Calculated properties

* monoclinic CdCrO(AsO₄) (space group C2/c): r²SCAN+U V/N 11.9 Å³/atom
* Zr7Ni3 (space group P63mc): r2SCAN V/N 19.6 Å³/atom
* Cs4V2O7 (space group C2/m): r²SCAN+U V/N 21.8 Å³/atom
* trigonal NiAsO₃ (space group P3̄1m): r²SCAN+U V/N 12.6 Å³/atom
* hexagonal Zr₅NiSb₃ (space group P6₃/mcm): r2SCAN V/N 20.6 Å³/atom
* AlZr4N3 (space group P63/mmc): r2SCAN V/N 14.2 Å³/atom
* hexagonal MnBe₂ (space group P6₃/mmc): r2SCAN V/N 9.3 Å³/atom
* 2H-TaSe2 (space group P63/mmc): rev-vdW-DF2 V/N 22.2 Å³/atom [measured: volume 21.58 Å³/atom (diffraction)]
* tetragonal CaRh₄Si₃ (space group P4/mmm): r2SCAN V/N 15.7 Å³/atom
* ziesite (Cu₂V₂O₇): r2SCAN V/N 13.3 Å³/atom [measured: volume 13.30 Å³/atom (diffraction)]
* monoclinic BaSeF (space group C2/m): r²SCAN+rVV10 V/N 24.1 Å³/atom
* monoclinic SnSi₂O₆ (space group C2/c): r2SCAN V/N 12.1 Å³/atom